DFT results

We ran DFT-PBEsol on CrGeS2 (space group R-3m) (remark: not the ground state) and found that its density is 4.219 g/cm³, its mean distance to the nearest neighbour is 2.390 Å, its lattice constant a is 3.314 Å, its lattice constant c is 23.42 Å and its mean distance from the Ge site to its 2 nearest neighbours is 2.582 Å.
We ran HSE06+BSE on cubic perovskite AgZnF3 (fixed KZnF3 cell) and found that its binding energy of the lowest direct exciton is 1.701 eV and its refractive index at 589 nm with excitons is 1.652.
We ran DFT-r2SCAN on Ba2ScTaO6 (space group I4/m) (on the lattice of Sr2ScTaO6) and found that its lowest optical phonon at the zone centre (negative if imaginary) is 82.66 cm⁻¹, its mean electronic relative permittivity is 4.585, its long-wavelength refractive index (mean over directions) is 2.141 and its birefringence (extraordinary less ordinary index) is -0.008.
We ran DFT (LDA) on SrZnAsF (space group P4/nmm) and found that its energy of formation is -2.01 eV per atom.
When NbW4 (space group I4/mmm) is calculated with DFT-r2SCAN, the density of states within about 0.2 eV of the Fermi level is 0.320 states/eV per atom, the Drude plasma energy (mean over directions) is 5.944 eV, the Drude plasma energy (in the basal plane) is 6.096 eV, the Drude plasma energy (along c) is 5.627 eV, the resistivity times mean free path, ρλ (mean over directions) is 12.90 10⁻¹⁶ Ω m² and the resistivity times mean free path, ρλ (in the basal plane) is 12.24 10⁻¹⁶ Ω m².
When K2HfTaO6 (space group Fm-3m) is calculated with DFT-PBEsol (remark: doubtful), the resistivity at 300 K is 36.0 μΩ cm.
We ran DFT-r2SCAN on Cd4SSeTe2 (space group R3m) ((0001) biaxial strain, ε = -1%) and found that its lowest optical phonon at the zone centre (negative if imaginary) is 23.18 cm⁻¹.
When BaMg4Ga2Al (space group P4/mmm) is calculated with DFT-HSE06, the bulk modulus is 40 GPa.
When Al5C3N (space group P63mc) ((10-10) biaxial strain, ε = -1.5%) is calculated with DFT-r2SCAN, the static permittivity is 13.7.
When Mn2CoIn (space group F-43m) ((111) biaxial strain, ε = -1%) is calculated with optPBE-vdW (remark: not the ground state), the net moment is 1.95 μB per atom. In experiments on unstrained Mn2CoIn (F-43m), the saturation moment per atom is 0.475 μB (polycrystal, 5 K, SQUID).
We ran r2SCAN+SOC on Ti2Ru3RhAl2 (space group I-4m2) and found that its energy of formation is -0.94 eV per atom.
We ran SCAN on delta-AuSn (space group P63/mmc) and found that its density of states within about 0.2 eV of the Fermi level is 0.309 states/eV per atom and its mean Fermi velocity is 11.69 10⁵ m/s.
When B1 burnt lime ((111) biaxial strain, ε = -1.6%) is calculated with r2SCAN+D3(BJ)-ATM, the lowest optical phonon at the zone centre (negative if imaginary) is 305.2 cm⁻¹, the mean electronic relative permittivity is 3.541, the long-wavelength refractive index (mean over directions) is 1.882 and the birefringence (extraordinary less ordinary index) is 0.012. Experimentally, unstrained CaO (Fm-3m) has a refractive index of 1.837 (at 600 nm). Experimentally, unstrained CaO (rock salt, Fm-3m) has an electronic permittivity of 3.4.
When ScGeNO2 (space group Imma) is calculated with DFT-r2SCAN, the calculated smallest direct gap is 1.579 eV.
When KNaLiVS4 (space group I-4) (on the lattice of KNaLiVSe4) is calculated with DFT-r2SCAN, the lowest optical phonon at the zone centre (negative if imaginary) is 68.13 cm⁻¹, the mean electronic relative permittivity is 3.994 and the long-wavelength refractive index (mean over directions) is 1.998.
When trisodium orthovanadate (space group P-43m) is calculated with PET-OMat-S (machine-learned potential), the longitudinal speed of sound in a polycrystal is 5.684 km/s, the transverse speed of sound in a polycrystal is 3.089 km/s and the elastic Debye temperature is 412.2 K.
When RuSF (space group P3m1) is calculated with LDA (VWN), the net moment is 0.00 μB per atom.
When sodium metaborate (space group Cmc21) ([010] axis strained by +3%, remaining dimensions unchanged) is calculated with DFT-HSE06, the lowest optical phonon at the zone centre (negative if imaginary) is 79.40 cm⁻¹.
When HfSSe (space group P3m1) is calculated with rVV10, the lowest optical phonon at the zone centre (negative if imaginary) is 18.66 cm⁻¹.
When InB4As2P3 (space group R3m) is calculated with DFT-PBEsol, the density of states within about 0.2 eV of the Fermi level is 0.182 states/eV per atom.
When MgBeZnSe3 (space group P3m1) (applied [1-100]–[0001] shear of +3.6%) is calculated with DFT-PBEsol, the lowest optical phonon at the zone centre (negative if imaginary) is 42.30 cm⁻¹, the mean electronic relative permittivity is 6.048 and the long-wavelength refractive index (mean over directions) is 2.459.
When Ca4GeSe5 (space group I4) is calculated with DFT (LDA), the energy of formation is -1.71 eV per atom.
We ran PET-OMAD-S (machine-learned potential) on Ti2VMoN4 (space group P-6m2) (remark: without LO-TO splitting) and found that its top optical phonon is 645 cm⁻¹.
When cesium hexachloroplutonate(IV) (space group P-3m1) ((11-20) biaxial strain, ε = +2.4%) is calculated with DFT-PBEsol, the strain normal to the (11-20) plane is -1.271 %.
We ran r2SCAN+D3(BJ) on 1T-palladium diselenide (space group P-3m1) (P = 2 GPa) (remark: without LO-TO splitting) and found that its top optical phonon is 234 cm⁻¹. In experiments on PdSe2 (orthorhombic puckered pentagonal layered, Pbca) at ambient pressure, the highest zone-centre phonon is 271.5 cm⁻¹ (300 K, Raman).
We ran DFT-HSE06 on NiRh4Al5 (space group P4/m) and found that its calculated band gap is 0.00 eV.
When Ti4MoAl (space group P4/mmm) is calculated with PET-MAD-S 1.6 (machine-learned potential) (remark: doubtful: the cell is unstable against strain in DFT), the elastic constant C44 is 39.55 GPa, the Poisson's ratio (Hill average) is 0.361, the longitudinal speed of sound in a polycrystal is 5.673 km/s, the transverse speed of sound in a polycrystal is 2.648 km/s and the elastic Debye temperature is 348.3 K.
When ScTlGeI6 (space group P312) is calculated with DFT-r2SCAN, the hole mass (harmonic mean over directions) is 3.821 m_e.
When In3AlN2Sb2 (space group Cm) is calculated with DFT-HSE06 (remark: doubtful: it includes the strain energy of another functional's geometry), the energy of formation is 0.11 eV per atom.
We ran SevenNet-0 (machine-learned potential) on NbGa (space group Cmcm) (-0.5% biaxial strain in the (010) plane) (remark: without LO-TO splitting) and found that its top optical phonon is 274 cm⁻¹.
When ScLiO2 (space group R-3m) is calculated with rigid-ion Morse (force field), the elastic constant C11 is 220.6 GPa, the elastic constant C12 is 64.79 GPa, the elastic constant C13 is 59.40 GPa, the elastic constant C33 is 385.1 GPa, the elastic constant C44 is -9.23 GPa and the highest zone-centre vibration of the computed cell is 960.7 cm⁻¹.
We ran DFT-r2SCAN on Na2RaSnSe4 (space group I-42m) and found that its hole mass (harmonic mean over directions) is 1.113 m_e and its highest zone-centre vibration of the computed cell is 233.2 cm⁻¹.